Calculated properties

Formula & Space group & Case & measured & Method & Remark & Result \\
\hline
Ga$_2$CuTi$_6$ & P-62m & - & - & r²SCAN+SOC & - & V/N 16.1 Å^3/atom \\
α-SnSe & Pnma & sheet, 3 layers & SnSe (orthorhombic (GeS-type, Pnma)): electron affinity 4.03 eV ((100) face, photoemission plus optical absorption) & DFT (LDA) & - & EA 4.00 eV \\
Ga$_4$Pt$_{13}$Y$_6$ & Im-3m & substitutional gold on the platinum site (next to 6 Y), sublattice concentration 1/26 & - & rMS-RPBEl & doubtful: it includes the strain energy of another functional's geometry & ΔE$_{sub}$ 0.83 eV \\
Sc7Sn2Te2 & Imm2 & - & - & DFT-PBEsol & - & N(E) within ~0.4 eV of E$_F$ 1.128 states/eV per atom \\